At the rVV10 level, C9H7N5 (space group P-1) shows an electron effective mass of 2.84 mₑ. According to PET-OMAD-S (machine-learned potential), Be3CdZn3S7 (space group R3m, #160) has a C44 of 26.48 GPa, a Poisson's ratio ν_H in the Hill approximation of 0.310, a longitudinal wave velocity of the polycrystalline aggregate of 5.759 km s⁻¹, a v_t (polycrystal) of 3.021 km s⁻¹ and a Debye temperature from elastic constants of 385.9 K. According to PBEsol, ZnSiSbAs (space group I2_12_12_1, #24) has a formation energy per atom of -0.02 eV per atom. In the lab, HgSe (zinc blende, F-43m) shows an electron mass of 0.03 m_e. According to LDA, mercury selenide (space group P3_221, #154) has an electron effective mass of 0.85 mₑ. According to rev-vdW-DF2, Hf3TiS5Se3 (space group P3m1) has an average volume per atom of 22.3 Å³/atom. According to PET-OMat-S (machine-learned potential), Sc5Ru4In (space group P4/mmm) has a Voigt–Reuss–Hill shear modulus of 45.99 GPa, a Young's modulus (Voigt–Reuss–Hill average) of 121.0 GPa, a C11 of 193.6 GPa, a C12 of 80.88 GPa, a C13 of 70.36 GPa and a C33 of 159.4 GPa. As measured, unstrained TiAl2 (Cmmm) has a volume of 16.09 Å³/atom (diffraction). At the EAM (force field) level, h-TiAl2 (+2.25% (100) biaxial strain) shows an average volume per atom of 17.5 Å³/atom. At the DD-PBE0 level, ordered Cd0.75Hg0.25S (space group Amm2, #38) shows a calculated minimum vertical band gap of 1.617 eV and a median optical transition energy of 6.206 eV. According to PBEsol, Fe2Pd5 (space group C2/c, #15) (uniaxially strained by -1.6% along [010]) has a net magnetic moment μ of 1.13 μ_B/atom. At the PBEsol level, HfCrNb2C4 (space group C2/m, #12) (ferromagnetic (110) sheets with alternating magnetization) shows a volumetric mass density of 8.979 g/cm^3 and a mean nearest-neighbour distance of 2.163 angstrom. At the MACE-MPA-0 (machine-learned potential) level, Sc5NbRu8In2 (space group P2/m, #10) shows an average volume per atom of 16.6 Å³/atom. At the PBEsol level, AuCd5 (space group P21/m) shows an electronic density of states near the Fermi level (within about 0.4 eV) of 0.293 states/eV per atom. According to HSE03, TmMn2Ge2 (space group I4/mmm, #139) (+3% biaxial strain in (110), no Poisson relaxation) has a net magnetic moment μ of 1.93 μ_B/atom. According to SevenNet-l3i5+D3(BJ) (machine-learned potential), Cu2NbVO6 (space group R3, #146) (uniaxially strained by -3% along [0001]) has an average volume per atom of 10.5 Å³/atom. According to PBEsol, Zr2Nb3CrN6 (space group P3m1) (spins alternating (10-10) planes) has a volumetric mass density of 7.821 g/cm^3 and a mean nearest-neighbour distance of 2.167 angstrom. According to PBEsol+DMFT, Zr3Ru (space group Pm-3n, #223) (remark: doubtful: differences from other cells or methods may come from unequal k-meshes, smearings or other settings) has a largest persistent d-electron local moment in the paramagnet of 0.109 Bohr magnetons, a maximum short-time (τ = 0) d-shell moment of 1.553 Bohr magnetons and a ratio of the quasiparticle effective mass to the band mass of 1.035. At the BEEF-vdW level, BaVO3 (space group P21/m) shows a maximum local spin moment of 0.976 Bohr magnetons. At the HSE06 level, Sr2PtCoSi2 (space group P-4m2, #115) shows an electronic density of states near the Fermi level (within about 0.2 eV) of 0.253 states/eV per atom. At the r2SCAN level, Zr2WTi2C5 (space group R3m, #160) (R3m-type order, 12% pairs of dissimilar atoms) shows an electronic density of states near the Fermi level (within about 0.4 eV) of 0.209 states/eV per atom and a ΔE relative to the R-3m ordered structure (0% unlike pairs) of 2.683 meV per atom. At the LDA level, vanadium(III) bromide (space group C2/m, #12) (using the VCl3 cell parameters) shows an electronic density of states near the Fermi level (within about 0.2 eV) of 0.702 states/eV per atom, a spin polarisation of the electronic states near the Fermi level of 99.03 % and a maximum local spin moment of 2.057 Bohr magnetons. According to LDA, hafnium diantimonide (space group Pnma, #62) (remark: doubtful: it includes the strain energy of another functional's geometry) has a formation energy per atom of -0.43 eV per atom. According to v2-sregTM, Co3Ge2 (space group R-3m, #166) has an electronic density of states near the Fermi level (within about 0.2 eV) of 0.740 states/eV per atom, a spin polarisation of the electronic states near the Fermi level of -43.04 % and a maximum local spin moment of 0.485 Bohr magnetons. According to PBEsol, AuAgCl6 (space group P312, #149) (pressurized to 0.5 GPa) has an average volume per atom of 22.3 Å³/atom. At the SevenNet-0 (machine-learned potential) level, ordered Mg0.25Cd0.75S0.875Se0.125 (space group P3m1, #156) shows a C44 of 12.81 GPa, a Poisson's ratio ν_H in the Hill approximation of 0.369, a longitudinal wave velocity of the polycrystalline aggregate of 4.117 km s⁻¹, a v_t (polycrystal) of 1.876 km s⁻¹ and a Debye temperature from elastic constants of 212.7 K. At the PET-OMat-S (machine-learned potential) level, LaAuZnAs2 (space group P3m1) shows a C11 of 121.2 GPa, a C12 of 42.12 GPa, a C13 of 26.36 GPa, a C33 of 91.09 GPa and a C44 of -4.73 GPa. At the PBEsol+DMFT level, NbPt2Se3Te3 (space group P3m1) shows a largest persistent d-electron local moment in the paramagnet of 0.373 Bohr magnetons, a maximum short-time (τ = 0) d-shell moment of 1.792 Bohr magnetons and a ratio of the quasiparticle effective mass to the band mass of 1.193. At the r2SCAN level, Ca2Ag8BiSb (space group P-4m2, #115) ([100]–[001] shear strain: +6.75%) shows an electronic density of states near the Fermi level (within about 0.4 eV) of 0.333 states/eV per atom, a total energy per atom referenced to zero strain of 8.370 meV per atom and a shearing stress (τ) of 1.796 GPa. At the LDA level, titanium orthosilicate (space group Cmmm, #65) shows an electron effective mass of 0.82 mₑ. At the MN12-SX level, C4H8N3O4P (space group P1, #1) (pressurized to 1.5 GPa) shows a calculated band gap E_g of 4.61 eV. At the PBEsol level, an atomically thin sheet of WMo2ReS8 (-1% uniaxial strain along the shortest lattice vector) shows an electronic density of states near the Fermi level (within about 0.2 eV) of 0.584 states/eV per atom, a total energy per atom referenced to zero strain of 0.903 meV per atom and an in-plane uniaxial stress (+ tensile, − compressive) of -0.646 N/m. According to r2SCAN, Rh4CoNiAl6 (space group C2/m) has a volumetric mass density of 7.525 g/cm^3, a mean nearest-neighbour distance of 2.511 angstrom, an a of 8.273 angstrom, a lattice parameter b of 5.954 angstrom, a c-axis length of 6.530 angstrom and a β (conventional cell) of 108.5 deg. According to r2SCAN, Mg4ZnS5 (space group R3m) (+0.75% uniaxial strain along [11-20]) has a harmonic mean of the directional hole effective masses of 0.685 mₑ, a total energy per atom referenced to zero strain of 0.236 meV per atom and a uniaxial stress (tension positive) of 0.487 GPa.